Computed values

Compound	Space group	System	Functional	Result	experiment
CaMgF4	C2/c	(010) surface, 10.8 Å film	DFT-LDA	ionisation energy 9.63 eV	-
rhombohedral Se8Ti3Zr	R-3m	free-standing 2D crystal, 1 layer	rVV10	cleavage energy 0.38 J m-2	-
tetragonal Ag4Cs3F12K	P422	-	DFT-LDA	mean density of states in a window of roughly ±0.4 eV centred on EF 0.258 states/eV per atom	-
Sc4Ru3Pd	P4/mmm	neutral Ru vacancy (site 3 of 3), 32-atom cell, from the pure elements	r2SCAN meta-GGA	energy of formation 1.59 eV	-
tetragonal Se2Ti3	I4/mmm	-	DFT-LDA	mean density of states in a window of roughly ±0.4 eV centred on EF 0.673 states/eV per atom	-
monoclinic S6Se4Sn5	Cm	Al substituting for Sn (Al_Sn) (next to 6 S), 1 in 10	HSE06+D3(BJ)	calculated maximum bandgap in the neighbourhood of the Fermi energy 1.294 eV; calculated electronic gap between occupied and empty levels 0.000 eV	undoped SnS1.2Se0.8 (alloy, P-3m1): band gap = 1.71 eV (300 K, piezoreflectance)
(010)-oriented orthorhombic CaIrSr2 surface	Pnma	9.7 Å film	PET-OMat-S (machine-learned potential)	γ_surf 0.30 J m-2	-
(11-20)-oriented rhombohedral Ga2PdSc4Zn surface	R-3m	9.3 Å film	DFT (PBEsol)	mean density of states in a window of roughly ±0.2 eV centred on EF 0.875 states/eV per atom	-